DFT results

formula; symmetry; system; experiment; method; remark; result
Cl; Cmce; +2.25% uniaxial strain along [100]; -; HSE06+D3; -; "theoretical minimum direct band gap 4.343 eV; E_strain 0.164 meV atom⁻¹; uniaxial stress (tension positive) 0.135 GPa"
TiPt2S5Se; Cm, monoclinic; uniaxial strain ∥ [100]: +1.5%, transverse dimensions constant; -; HSE06+D3(BJ); -; theoretical minimum direct band gap 1.431 eV
C2N4O4S3; C2/c; at 1.5 GPa; -; optB88-vdW; -; theoretical minimum direct band gap 1.769 eV
K2NaNF6; Fm-3m, cubic; -; -; evGW0@r2SCAN; -; theoretical minimum direct band gap 6.337 eV
C16H48Ge4Tl2P2; P-1, triclinic; -; -; SOGGA; -; theoretical minimum direct band gap 3.290 eV
ordered Hf0.5Zr0.25Ti0.25Se2; P2, monoclinic; (100)-plane biaxial strain: +1.6%; -; rev-vdW-DF2; doubtful: the gap is so narrow that the bands may be crossed or inverted; theoretical minimum direct band gap 0.178 eV
ordered Hf0.75Ti0.25S2; R-3m, rhombohedral; -; -; r2SCAN+SOC; -; theoretical minimum direct band gap 0.727 eV
InVO4; Cmcm; -; -; rev-vdW-DF2; -; theoretical minimum direct band gap 3.220 eV
MgCs2SiTeSe3; Cm; -; -; HSE; -; "theoretical minimum direct band gap 3.382 eV; hole eff. mass (directional harmonic avg.) 0.594 m_e; median photon energy hν for optical transitions 6.624 eV"
wurtzite cadmium telluride; P6_3mc, hexagonal; (10-10)-plane biaxial strain: -0.8%; CdTe (P63mc): band gap 1.47 eV (film, UV-Vis absorption); B3LYP; -; theoretical minimum direct band gap 1.682 eV
zinc tantalate (ZnTa2O6); C2, monoclinic; (001)-plane biaxial strain: +1.2%; unstrained ZnTa2O6 (Pbcn): band gap 4.36 eV; HSE; -; theoretical minimum direct band gap 5.614 eV
Sc2YAlO6; R-3; -; -; r²SCAN; -; theoretical minimum direct band gap 5.058 eV
monoclinic Y2O3; C2/m; +3% biaxial strain in the (010) plane; unstrained Y2O3 (Ia-3): band gap 5.6 eV (approximate); HSE; -; theoretical minimum direct band gap 5.682 eV
BeAg2SnTe3S; P1, triclinic; -; -; r2SCANh; -; "theoretical minimum direct band gap 1.369 eV; median photon energy hν for optical transitions 4.549 eV"
SrBiO3; P21/c; +3% biaxial strain in the (010) plane; -; M06-HF; -; "theoretical minimum direct band gap 7.593 eV; median photon energy hν for optical transitions 12.66 eV"
ordered Al0.625Ga0.375N; C222, orthorhombic; uniaxial strain ∥ [100]: +1.5%; -; r²SCAN; -; theoretical minimum direct band gap 3.015 eV
Mg2FeH6; Fm-3m; -; -; GW (G0W0@PBE); -; theoretical minimum direct band gap 2.964 eV
layered perovskite strontium orthotitanate; -; -; -; DFT-LDA; -; theoretical minimum direct band gap 2.110 eV
Ga4AlInN6; Cmmm, orthorhombic; uniaxial strain ∥ [001]: -0.8%; -; HISS; -; "theoretical minimum direct band gap 3.450 eV; E_strain 0.542 meV atom⁻¹; uniaxial stress (tension positive) -2.205 GPa"
C10H2I2O2S2; P2_1/c, monoclinic; under 6 GPa; -; rVV10; -; theoretical minimum direct band gap 0.368 eV
KAgTlAlS4; I-4, tetragonal; -; -; HSE; -; "theoretical minimum direct band gap 2.584 eV; hole eff. mass (directional harmonic avg.) 1.265 m_e"
ordered Mg0.5Zn0.5O; P3m1, trigonal; -; Mg0.5Zn0.5O (alloy, P63mc): band gap 4.5 eV (film); r²SCAN; -; theoretical minimum direct band gap 2.306 eV
Sr2CaGa2P4; P1, triclinic; uniaxial strain ∥ [100]: +1%; -; HSE; -; theoretical minimum direct band gap 1.909 eV
Tl2PdF3I; Amm2, orthorhombic; lattice parameters set to Cs2PdF3I values; -; r²SCAN; -; theoretical minimum direct band gap 1.028 eV